Simulation summary

Valence-band holes in Ba3Mg2Cu2Sb4 (space group P-3m1) was studied in HSE06 + spin-orbit coupling, where its highest power factor over relaxation time (with a coefficient of at least 100 microvolt per K, 300 K) equals 2.4 ×10¹⁰ W/(m K² s).

TiAl(101) deposited on YAlO3(010) was studied in r2SCAN+rVV10 (remark: this method failed a lab check: a work of adhesion's change between two substrates), where its work of separation equals 1.20 J/m², its work of adhesion (at most twice the metal's surface energy) equals 1.20 J/m² and its contact angle equals 115 degrees.

Within r2SCAN meta-GGA, Ta2AuC (space group P6_3/mmc) is found to have a quadrupole coupling size (Au) of 563 MHz, a highest NQR line (Au) of 281 MHz and a field gradient Vzz (C) of 0.04 ×10²¹ V/m².

Within r2SCAN+U+rVV10, Rb4NiSbCl12 (space group Cmmm) is found to have a Curie temperature of 42 K, a mean field temperature of 90 K, a magnon bandwidth of 97 meV, a spin wave stiffness of 126 meV Å² and an exchange stiffness of 0.11 pJ/m.

Within r2SCAN meta-GGA, KZr2(PO4)3 (space group R-3c) (at T = 300 K) is found to have a frequency below which heat is carried (90%) of 303 cm-1.

Li3VO4·6H2O (space group R3) was studied in r2SCAN meta-GGA, where its rms displacement at 298 K (Li, c) equals 0.140 Å, its rms displacement at 298 K (Li, perpendicular to c) equals 0.143 Å, its rms displacement at 298 K (V, c) equals 0.108 Å, its rms displacement at 298 K (V, perpendicular to c) equals 0.104 Å, its rms displacement at 298 K (O, c) equals 0.137 Å and its rms displacement at 298 K (O, perpendicular to c) equals 0.135 Å.

SbTeI (space group C2/m) was studied in revTPSS, where its volume equals 35.8 Å³/atom. In the lab, it shows a volume of 34.63 Å³/atom (diffraction).

YCo3B2 (space group P6/mmm) was studied in r2SCAN meta-GGA (remark: The state that began with all its spins parallel has moments of quite other sizes, and lies 16 meV per spin above this order in r2SCAN, which is far less than in the model. So its spins don't follow the model, and none of these values can be relied on), where its Curie Weiss temperature equals 37 K.

Within G0W0 from HSE06, La3CuO2S3 (space group Pnma) (on the r2SCAN structure) is found to have a calculated band gap of 2.32 eV.

Within r2SCAN + spin-orbit coupling, La2Co2In (space group Cmmm) is found to have an orbital moments (spins along c, In) of 0.002 μB and an orbital moments (spins along a, In) of 0.001 μB.

Within r2SCAN+rVV10, Ag2IrCl8 (space group C2/m) is found to have a calculated band gap with spin-orbit coupling of 0.21 eV.

Within r2SCAN+rVV10, Pt2SbTe2 (space group P63/mmc) is found to have a field gradient Vzz (Pt) of 5.36 ×10²¹ V/m² and a field gradient's asymmetry (Pt) of 0.00.